First-principles data

1. RuAgCo₂Al₄ (space group I4/mmm, No. 139): PET-OMat-S (machine-learned potential) lowest optical-branch frequency at the BZ center (negative for an imaginary mode) 113.8 cm⁻¹
2. CuAl₃In₂Se₈ (space group P4̄, No. 81): HSE12 589 nm reflectivity 19.95 %, index of refraction at 589 nm 2.614, absorption index k at 589 nm 0.002, index of refraction at 193 nm 2.659, absorption index k at 193 nm 1.317
3. C₂₈Cl₁₄O₆ (space group P2₁/c, No. 14): HSE06+D3(BJ) calculated minimum direct energy gap 1.391 eV
4. Ba₂Mg₆In (space group P3̄m1, No. 164): r2SCAN meta-GGA density of states N(E) averaged over approximately EF ± 0.2 eV 0.555 states/eV per atom
5. La₂Pd₃PtAgGa₃ (space group Cm, No. 8), -2% (001) biaxial strain: HSE06 hybrid DFT density of states N(E) averaged over approximately EF ± 0.4 eV 0.377 states/eV per atom
6. CuLuTe₂ (space group R3̄m, No. 166): r2SCAN meta-GGA volume 25.8 Å^3/atom
7. Ba2HfSe4 (space group P21/m), +1.12% shear strain between [100] and [010]: r2SCAN meta-GGA (remark: doubtful) hole eff. mass (directional harmonic avg.) 1.386 m_e
8. WMoS2Se2 (space group R3m): r2SCAN+D3(BJ) calculated minimum direct energy gap 1.489 eV [experiment: WMoS2Se2 (alloy, P63/mmc): optical gap = 1.74 eV (nanostructure, UV-Vis absorbance)]
9. In8O8Te3S (space group P4/mmm): DFT (PBEsol) density of states N(E) averaged over approximately EF ± 0.4 eV 0.229 states/eV per atom
10. ZrNbCu₂Sn₄ (space group Cm, No. 8), pressurized to 16 GPa: BEEF-vdW calculated bandgap energy 0.00 eV
11. Co₃RuNi₄Si₄ (space group Cm, No. 8): r2SCAN meta-GGA D_calc 7.800 g/cc, avg. NN distance rNN 2.302 Å, length of lattice vector a 10.28 Å, lattice constant b 7.399 Å, unit cell dimension c 8.681 Å, cell angle beta (conventional cell) 126.3 degrees
12. Ag2BiGaSe4 (space group P-1), P-1 order: PET-MAD-S 1.6 (machine-learned potential) GH 11.13 GPa, E_VRH 30.36 GPa, maximum zone-centre vibrational frequency of the computational cell 246.9 cm⁻¹, configurational energy (C2/m ordering taken as zero) -78.48 meV atom⁻¹, Hill-averaged Poisson ratio 0.363, longitudinal sound speed in the polycrystalline material 2.873 km s⁻¹
13. Au2AlBSe4 (space group I-4), on the lattice of Ag2AlBSe4: PBE0 calculated bandgap energy 1.85 eV
14. SnGeSeTe (space group R3m, No. 160): MACE-MPA-0 (machine-learned potential) enthalpy of formation -0.27 eV per atom
15. Hf₃CoNi₂Si₃ (space group P3m1, No. 156), ε_[0001] = +1.5%, uniaxial: r2SCAN meta-GGA volume 16.2 Å^3/atom
16. SiGe₄ (space group R3̄m, No. 166), +1% (112̄0) biaxial strain: DFT (PBEsol) strain-induced change in total energy 2.122 meV atom⁻¹, mean in-plane stress σ∥ (positive = tensile) 1.639 GPa